Simulation summary

## Cd2SnGeP4 (space group I-4)
evGW0 results
theoretical energy band gap: 1.45 eV

## rocksalt CaTe (space group Fm-3m, no. 225)
HSE06 hybrid DFT results
theoretical energy band gap: 2.29 eV
experiment: optical gap = 4.1 eV

## CsGaS2-mC16 (space group C2/c)
HSE06+D3 results
theoretical energy band gap: 4.51 eV

## HfB (space group Cmcm, no. 63), without spin polarization
r2SCAN meta-GGA results
theoretical energy band gap: 0.00 eV
experiment: HfB (cubic, Fm-3m): band gap = 0 eV (a metal, no gap)

## Ca8BiTa11O38 (space group P2, no. 3)
r2SCANh results
theoretical energy band gap: 3.59 eV

## In4Se3S2 (space group C2/m, no. 12)
r2SCAN+rVV10 results
theoretical energy band gap: 0.00 eV

## AgCd2AlSe4 (space group Pmn21)
HSE06+D3 results
theoretical energy band gap: 2.02 eV

## AgCuAl2Te4 (space group I-4, no. 82)
r2SCANh results
theoretical energy band gap: 2.18 eV

## KNaLaNbO5 (space group P4/nmm, no. 129)
HSE06 hybrid DFT results
theoretical energy band gap: 5.07 eV

## TiAs2O7 (space group C2/c, no. 15)
HSE06 hybrid DFT results
theoretical energy band gap: 4.63 eV

## Zn3BeO4 (space group I-42m, no. 121)
r2SCAN+rVV10 results
theoretical energy band gap: 2.10 eV

## La3Sb2Te (space group Immm, no. 71)
DFT (PBEsol) results
theoretical energy band gap: 0.00 eV

## Hg8Cd7SnO16 (space group C2/m, no. 12)
HSE06 hybrid DFT results
theoretical energy band gap: 1.16 eV

## MoRu4Al3 (space group Im-3m, no. 229)
r2SCAN meta-GGA results
theoretical energy band gap: 0.00 eV

## Cd2Ge2AsP3 (space group C2)
DD-RSH-CAM with spin-orbit coupling results
theoretical energy band gap: 1.37 eV

## GdMoO4F (space group P21/c)
HSE06 hybrid DFT results
theoretical energy band gap: 5.32 eV